1. MnRhGe in P6̄2m, -1% strain applied along the [11̄00] axis: GGA-PBEsol magnetic moment per atom 1.28 Bohr magnetons per atom
2. rhombohedral AgBiSe2 in R-3m, +0.8% biaxial strain in the (10-10) plane: PET-OMat-S (machine-learned potential) average volume per atom 25.4 Å³ per atom; vs experiment: unstrained AgBiSe2 (R-3m): volume = 24.77 Å³/atom (diffraction)
3. TaMoS₄ in P6̄m2: PBE+D3(BJ) near-Fermi-level density of states (DOS, window half-width ≈ 0.2 eV) 0.387 states/eV per atom
4. MnCoPdNi in Pmmm, ε_biax = -1% in the (001) plane: GGA-PBEsol first-shell Co bond distance (max.) 2.578 Å, out-of-plane strain normal to (001) 0.941 %
5. tetragonal potassium niobate, -2.4% biaxial (001) strain at constant perpendicular cell length: PET-OMat-S (machine-learned potential) strain energy Es 20.58 meV/atom, mean biaxial stress (tension positive) -10.54 GPa
6. cerussite (PbCO3) in Pnma, +2% biaxial strain in the (001) plane: GGA-PBE (remark: doubtful) reciprocal of the direction-averaged inverse hole effective mass 3.435 m_0
7. RhCu in P6̄m2, ε_biax = -2% in the (0001) plane: SCAN (remark: doubtful: the run may have ended in a false, metastable or unconverged electronic or spin state) magnetic moment per atom 0.00 Bohr magnetons per atom
8. HZO in P2₁/c: GGA-PBEsol (remark: doubtful: it includes the strain energy of another functional's geometry) total-energy difference E − E_P4/mmm 7.18 meV/atom